| crystal | space group | system | method | remark | result | measured |
|---|---|---|---|---|---|---|
| In2Te | P63/mmc | - | LDA | - | volume 29.4 Å³ per atom | - |
| tetragonal Cs2NiBrCl5 | I4mm | - | PBEsol | - | shear modulus (Hill average) 6.39 GPa; Young's modulus (Hill average) 16.25 GPa; elastic constant C11 22.60 GPa; elastic constant C12 6.08 GPa; elastic constant C13 8.39 GPa | - |
| tetragonal LuSb2O4Cl | P4/mmm | - | PBEsol | without LO-TO splitting | highest zone-center phonon frequency 560 cm⁻¹ | - |
| hexagonal CoO (cobalt(II) oxide) | P63mc | - | AM05 | not the ground state | largest spin moment on one atom 0.879 μB | CoO (rock salt, Fm-3m): ordered moment = 3.7 μB (for Co) |
| rhombohedral Sc2GeCl2 | R-3m | - | rev-vdW-DF2 | - | formation energy -1.66 eV per atom | - |
| trigonal GeP (germanium phosphide) | P-3m1 | in the unit cell of SiP | HSE06+D3(BJ) | - | calculated band gap 0.00 eV | unstrained GeP (C2/m): band gap = 0.9 eV |
| rhombohedral CoMn2VO6 | R3 | - | SevenNet-0 (machine-learned potential) | - | volume 10.8 Å³ per atom | - |
| chalcopyrite zinc tin arsenide | I-42d | - | r2SCAN | - | volume 25.3 Å³ per atom | volume = 25.04 Å³/atom (diffraction) |